Calculated properties

1. cotunnite-type CaH2 [Pnma], +4.5% shear strain between [001] and [100]: revTPSS calculated E_g 3.45 eV
2. NaBiSe2 [R3m]: PBE electron effective mass 0.50 m_0
3. Zr2HfGeO8 [I-4, tetragonal], (001) biaxial strain, ε = +1%: HSE06@PBE calculated E_g 6.14 eV
4. ZrTaC2 [R-3m, rhombohedral]: rev-vdW-DF2 calculated E_g 0.00 eV
5. SnGe5Si10 [P1, triclinic]: PBEsol mean atomic volume 21.7 Å³ per atom
6. BaSrHfTiO6 [Cm], +1% uniaxial strain along [001]: PBE mean atomic volume 13.6 Å³ per atom
7. double perovskite IrCaBa2O6: PBE net magnetization 0.28 μB/atom
8. 3R-tungsten(IV) sulfide, at a pressure of 1 GPa: PBE+D3(BJ) change in cell volume -1.816 %
9. B5N4P [R3m, rhombohedral], (0001) biaxial strain, ε = -4.5%: PBE a-axis lattice constant 2.561 Å, lattice parameter c 34.49 Å, density ρ 3.588 g/cm3, average nearest-neighbor distance 1.589 Å, shortest bond length from N to its first coordination sphere 1.538 Å, longest center-to-vertex distance in the N coordination polyhedron 1.586 Å
10. WTaN2 [P3m1, trigonal], +1.6% biaxial strain in (0001), no Poisson relaxation: PET-OMAD-S (machine-learned potential) E_strain 10.16 meV per atom, average in-plane stress (tensile positive) 8.062 GPa
11. In4Ga4As3Sb5 [Pmm2]: PET-OMat-S (machine-learned potential) E_form -0.15 eV atom⁻¹
12. Al2YLuO6 [Pmma, orthorhombic], Pmma ordered phase, 33% dissimilar pairs: PBE calculated E_g 4.58 eV
13. rock salt lithium chloride [Fm-3m, cubic], (001) biaxial strain, ε = +1%: r2SCAN (remark: doubtful) mean atomic volume 16.6 Å³ per atom; vs lab value: unstrained LiCl (Fm-3m): volume = 17.00 Å³/atom (diffraction)
14. AlIn3Sb4 [Pm, monoclinic], uniaxial [100] strain of +1%: PBE a-axis lattice constant 8.059 Å, lattice parameter b 4.588 Å, lattice parameter c 15.15 Å, density ρ 5.089 g/cm3, average nearest-neighbor distance 2.799 Å, shortest bond length from Al to its first coordination sphere 2.725 Å
15. AlInAsSb [Pmm2, orthorhombic]: PBE Hill shear modulus 26.42 GPa, E_Hill 66.99 GPa
16. Zr5CaBa4O15 [Cmmm, orthorhombic], uniaxial [001] strain of -2%: PBE E_strain 5.250 meV per atom, σ_uniaxial (tensile > 0) -5.811 GPa
17. TaNb3O8 [Cmmm, orthorhombic]: LDA density of states N(E) averaged over approximately E_F ± 0.4 eV 0.475 states/eV per atom
18. GeSi2O6 [C2, monoclinic], uniaxial [010] strain of +1.5%: PBE mean atomic volume 13.8 Å³ per atom
19. NiMnP2O8 [P21/m, monoclinic]: r2SCAN net magnetization 0.42 μB/atom
20. Pt3NaB [P6/mmm, hexagonal]: PET-OMat-S (machine-learned potential) mean atomic volume 15.1 Å³ per atom; vs lab value: volume = 14.67 Å³/atom (diffraction)
21. SiC3 [Pmm2, orthorhombic], at a pressure of 4 GPa: r2SCAN density of states N(E) averaged over approximately E_F ± 0.2 eV 0.048 states/eV per atom
22. AlGaP2 [Cm, monoclinic], (010) biaxial strain, ε = +2%: GFN1-xTB (tight binding) mean atomic volume 22.5 Å³ per atom
23. Al3GaN4 [Cm, monoclinic], (001) biaxial strain, ε = -2.25%: LDA m_h* (harmonic average over directions) 0.692 m_0, E_strain 13.67 meV per atom, average in-plane stress (tensile positive) -9.622 GPa
24. ferroelectric LiNbO3 [R3c]: PBEsol mean atomic volume 10.6 Å³ per atom; vs lab value: volume = 10.62 Å³/atom (300 K, diffraction)